formula & symmetry & system & measured & functional & remark & result \\
\hline
Ta-Nb-Ru compound Ta2NbRu & P4/mmm & -2.25% biaxial strain in the (100) plane, other dimensions held & - & r2SCAN meta-GGA & without LO-TO splitting & top zone-centre optical mode 276 1/cm \\
Al3P2As & Imm2 & - & - & MVS & - & computed min. direct gap 2.197 eV \\
Ba-Mg-Al compound BaMgAl3 & F222 & - & - & OFR2 & - & computed energy gap 0.0 eV \\
FeSi-type manganese monosilicide & - & +0.75% biaxial strain in the (001) plane & - & PET-OMat-S (machine-learned potential) & - & E(ε) − E(0) 1.403 meV per atom; average in-plane stress (σ_xx + σ_yy)/2 (tensile > 0) 2.589 GPa \\
tantalum vanadium carbide Ta2V2C3 & R3m & on the lattice of Ta2Nb2C3 & - & DFT (PBEsol) & doubtful & e-ph resistivity at 300 K (I ∥ ab) 130.6 micro-ohm cm; phonon-limited resistivity along the c axis at 300 K 216.1 micro-ohm cm; dimensionless electron–phonon coupling λ_el-ph 0.759; conduction-electron mean free path at 300 K 2.568 nm \\
cobalt platinum silicide Co3PtSi4 & R3 & - & - & HSE06 hybrid DFT & - & computed energy gap 0.0 eV \\
magnesium metagermanate & P2_1/m & +2.4% biaxial strain in the (001) plane & unstrained MgGeO3 (Pbca): optical gap 5.68 eV (polycrystal, 295 K, diffuse reflectance) & HSE06+D3 & - & computed energy gap 5.0 eV \\
ordered In0.5Ga0.5Se & P-1 & - & - & HSE06 hybrid DFT & - & formation enthalpy -0.6 eV atom⁻¹ \\
chalcopyrite CdSnAs2 & I-42d & - & - & PBEsol0 & - & atomic volume 27 A^3/atom \\
potassium copper fluoride KCuF2 & I-42d & - & - & HSE12+SOC & - & electron effective mass 0.57 m_e \\
CaY2Pt3 & P4/mmm & - & - & DFT (PBEsol) & - & computed energy gap 0.0 eV \\
iron cobalt tin germanide Fe8Co2SnGe & I4/mmm & - & - & PET-OMat-S (machine-learned potential) & - & lowest zone-centre optic mode frequency (negative when imaginary) 108.2 1/cm \\
ruthenium carbide RuC2 & Immm & - & - & HSE06 hybrid DFT & - & computed energy gap 0.0 eV \\
Sr-Ca-Ga compound SrCa2Ga & P4mm & - & - & PET-OMAD-S (machine-learned potential) & - & lowest zone-centre optic mode frequency (negative when imaginary) 81.38 1/cm \\
Hg4SeSPo2 & I-4 & - & - & DFT (PBEsol) & - & compression modulus 45 GPa \\
Ni-Ga-Sn compound Ni2Ga2Sn & P-3m1 & -1.5% biaxial strain in the (0001) plane & - & HSE06 hybrid DFT & - & electronic density of states near the Fermi level (within about 0.2 eV) 0.185 states/eV per atom; average in-plane stress (σ_xx + σ_yy)/2 (tensile > 0) -3.596 GPa \\
Ba2Se2S & Cmc2_1 & - & - & DFT (PBEsol) & - & compression modulus 38 GPa \\
barium nickel phosphide BaNi2P2 & I4/mmm & - & - & vdW-DF & without LO-TO splitting & top zone-centre optical mode 312 1/cm \\
AlTi4C2S & P-6m2 & - & - & rSCAN & - & formation enthalpy -1.1 eV atom⁻¹ \\
KRbSb2S4 & C2 & - & - & r2SCAN+SOC & - & formation enthalpy -0.9 eV atom⁻¹ \\
Pb2Sn2SeTe3 & R-3m & - & - & DFT (PBEsol) & - & single-crystal elastic constant C44 47.97 GPa; ν (Hill average) 0.246; longitudinal sound velocity v_l (polycrystalline) 3.396 km/s; polycrystalline transverse sound velocity 1.970 km/s; θ_D from the mean sound velocity 207.4 K \\
tantalum vanadium carbide Ta5VC3 & P3m1 & - & - & AM05 & - & computed energy gap 0.0 eV \\
niobium nickel germanide NbNiGe & P4/nmm & - & - & HSE06 hybrid DFT & doubtful: the k-mesh, or the interpolation on it, may be too coarse & electronic density of states near the Fermi level (within about 0.4 eV) 0.575 states/eV per atom \\
Ti-Re-Ni compound Ti3ReNi2 & P4/mmm & - & - & PBEsol+SOC & - & electronic density of states near the Fermi level (within about 0.2 eV) 1.093 states/eV per atom \\
zirconium vanadium niobium nitride ZrVNb2N4 & P3m1 & on the lattice of ZrTaNb2N4 & - & r2SCAN meta-GGA & - & e-ph resistivity at 300 K (I ∥ ab) 39.05 micro-ohm cm; phonon-limited resistivity along the c axis at 300 K 298.9 micro-ohm cm; dimensionless electron–phonon coupling λ_el-ph 0.311; conduction-electron mean free path at 300 K 6.130 nm \\
L12 AgPd3 & - & -0.75% biaxial strain in the (001) plane & - & EAM (force field) & without LO-TO splitting & top zone-centre optical mode 208 1/cm \\
W-Ni-Cu-Al compound WNiCuAl & F-43m & - & - & r2SCAN meta-GGA & - & electronic density of states near the Fermi level (within about 0.2 eV) 0.943 states/eV per atom; average electron speed at the Fermi level 2.803 10⁵ m/s; isotropic shear modulus μ (Hill approximation) 41.90 GPa; E_Hill 117.9 GPa; single-crystal elastic constant C11 225.6 GPa; single-crystal elastic constant C12 204.1 GPa \\
calcium gold indium sulfide CaAu2InS4 & I-42m & - & - & HSE06 hybrid DFT & - & electronic density of states near the Fermi level (within about 0.2 eV) 0.122 states/eV per atom; single-crystal elastic constant C11 95.09 GPa; single-crystal elastic constant C12 125.8 GPa; single-crystal elastic constant C13 23.29 GPa; single-crystal elastic constant C33 78.17 GPa; single-crystal elastic constant C44 5.78 GPa \\
chalcopyrite BeCN2 & I-42d & - & - & HLE16 & - & computed energy gap 4.8 eV \\
calcium indium gallium telluride Ca2In3GaTe8 & Pm & - & - & DFT (PBEsol) & - & electron effective mass 0.25 m_e \\
SnGe2SiO8 & Cmmm & - & - & TM & - & hole eff. mass (directional harmonic avg.) 1.395 m_e \\
ordered In0.4Al0.6N & I-4m2 & - & - & r2SCAN0 & - & computed min. direct gap 3.656 eV \\